anatase-type ZrO<sub>2</sub> (under biaxial strain of -1.2% in the (110) plane) was studied in rigid-ion Morse (force field), where its volume per atom equals 14 Å3/atom. Experimentally, unstrained ZrO2 (P21/c) has a volume of 11.72 Å³/atom (diffraction).

Within PET-OMat-S (machine-learned potential), MgZnCd3Te5 (space group P1) is found to have an isotropic shear modulus μ (Hill approximation) of 14.52 GPa, an isotropic Young's modulus in the Voigt–Reuss–Hill (VRH) scheme of 38.42 GPa, a highest zone-center phonon frequency of the computed cell of 237.7 1/cm, an alloy formation enthalpy from the I-4 parent compounds MgZn<sub>4</sub>Te<sub>5</sub> and MgCd<sub>4</sub>Te<sub>5</sub> of 1.465 meV atom⁻¹, an isotropic Poisson ratio (VRH) of 0.323 and a v<sub>L</sub> (polycrystal) of 3.290 km/s.

cubic MgTiPtCu (space group F-43m) was studied in r²SCAN+SOC, where its density of states within about 0.2 eV of the Fermi energy equals 0.724 states/eV per atom and its average electron speed at the Fermi level equals 3.213 10⁵ m/s.

GeBi2Te4 (space group R-3m) (-1.5% uniaxial strain along [0001], other dimensions held) was studied in rVV10, where its lowest zone-center optical phonon frequency (negative if imaginary) equals 14.42 1/cm.

monoclinic BaPbO<sub>3</sub> (space group C2/m) was studied in MACE-MPA-0+D3(BJ) (machine-learned potential), where its volume per atom equals 18 Å3/atom. When it is measured, the volume is 15.47 Å³/atom (diffraction).

orthorhombic ZnLuNO (space group Pmma) was studied in r²SCAN+D4, where its CBM effective mass equals 0.26 m_e.

tetragonal In<sub>3</sub>Al<sub>2</sub>P<sub>5</sub> (space group I-4m2) (under biaxial strain of +2% in the (001) plane) was studied in r2SCAN meta-GGA, where its a-axis lattice constant equals 4.131 Å, its unit-cell edge length c equals 28.07 Å, its ρ equals 3.836 g cm⁻³, its mean nearest-neighbour distance equals 2.483 Å, its d<sub>min</sub>(In–first shell) equals 2.549 Å and its longest center-to-vertex distance in the In coordination polyhedron equals 2.558 Å.

rhombohedral CaAl<sub>2</sub>S<sub>4</sub> (space group R-3m) was studied in DD-PBE0, where its theoretical lowest direct bandgap equals 3.293 eV. Experimentally, CaAl2S4 (Fddd) has an optical gap of 4.83 eV (at 13 K, by optical absorption, on a single crystal).

LuTaO4 (space group P2/c) (on the lattice of GaTaO4) was studied in HSE06 hybrid DFT, where its theoretical electronic band gap equals 5.7 eV.

LiN3 (space group C2/m) was studied in r²SCAN+D3(BJ), where its theoretical electronic band gap equals 4.1 eV.

Within DFT (PBEsol), monoclinic Sr<sub>2</sub>Ir<sub>2</sub>ZnCd<sub>3</sub> (space group Pm) is found to have a volume per atom of 24 Å3/atom.

Within r²SCAN+D4, tetragonal KCuCl<sub>2</sub> (space group I-42d) (under biaxial strain of +0.75% in the (001) plane) is found to have a lowest zone-center optical phonon frequency (negative if imaginary) of 50.70 1/cm, an average high-frequency dielectric constant of 3.167 and a mean long-wavelength refractive index of 1.780.

Ge2Sn2TeSSe2 (space group Cm) was studied in TASK, where its CBM effective mass equals 0.23 m_e.

Within r2SCAN meta-GGA, monoclinic In<sub>2</sub>O<sub>3</sub> (space group C2/m) is found to have a lowest zone-center optical phonon frequency (negative if imaginary) of 67.29 1/cm, an average high-frequency dielectric constant of 4.852 and a mean long-wavelength refractive index of 2.203. Measurements on In2O3 (Ia-3) find an electronic permittivity of 4.5 and a refractive index of 2.093 (at 589.3 nm, minimum-deviation prism).

monoclinic ZnCdHgAsI<sub>3</sub> (space group Pm) was studied in DFT-LDA, where its alloy formation enthalpy from the Pm parent compounds Cd<sub>2</sub>HgAsI<sub>3</sub> and Zn<sub>2</sub>HgAsI<sub>3</sub> equals -2.889 meV atom⁻¹.

Within DFT (PBEsol), tetragonal LaPtZnAl<sub>2</sub> (space group I4mm) is found to have a basal-plane ρλ of 11.12 10⁻¹⁶ Ω m², a c-axis resistivity scaling figure of merit (ρ<sub>0λ</sub>) of 21.29 10⁻¹⁶ Ω m², an isotropic Poisson ratio (VRH) of 0.324, a v<sub>L</sub> (polycrystal) of 4.405 km/s, a v<sub>t</sub> (polycrystal) of 2.249 km/s and a Debye temperature Θ<sub>D</sub> from the average sound velocity of 279.1 K.